Crystal, Space group, Case, lab value, Method, Remark, Volume [Å³ per atom]
ordered Zr₀.₅Ti₀.₅Ag₄, C2/m, -, -, EAM (force field), -, 17.8
layered perovskite Sr₂MoO₄, I4/mmm, under uniaxial strain of +2% in the [001] direction, -, CHGNet 0.3.0 (machine-learned potential), -, 15.1
Hf2TaCo9, R-3m, +0.75% biaxial strain in the (0001) plane, -, r2SCAN, -, 12.4
Ca₂IrO₄, Cmce, P = 8 GPa, Ca2IrO4 (P-62m) at ambient pressure: volume 11.70 Å³/atom (diffraction), PBEsol, -, 11.9
C₈H₁₈N₂Te₄, C2/m, (100)-plane biaxial strain: +0.75%, -, rVV10, doubtful: the cell isn't fully relaxed, 13.5
Sc₄PdCo₃, R3̄m, -, -, PBEsol, -, 15.3
Ti₂PtNiSi₂, R3m, -, -, LDA, -, 15.1
CoPd₇, Fm3̄m, -, -, r²SCAN+rVV10, -, 14.4
CdBiAsO₅, P1̄, -, -, MACE-MPA-0 (machine-learned potential), -, 15.4
Np, P4/nmm, +3.6% biaxial strain in the (001) plane, unstrained Np (Pnma): volume 19.22 Å³/atom (diffraction), r²SCAN+SOC, -, 18.8
Cs₂WF₅, P4/mmm, -, -, PBEsol, -, 21.8
Au₈Zn₂Tl, C2/m, -, -, SOGGA11, -, 18.2
TiAl₇, Fm3̄m, (001)-plane biaxial strain: +1%, -, PBEsol, -, 16.1
Zr4SiC5, R3m, -, -, rev-vdW-DF2, -, 15.0
Ti3Co4Pt, R-3m, -, -, EAM (force field), -, 13.7
CoVAl, I4mm, -, -, PBEsol, -, 12.2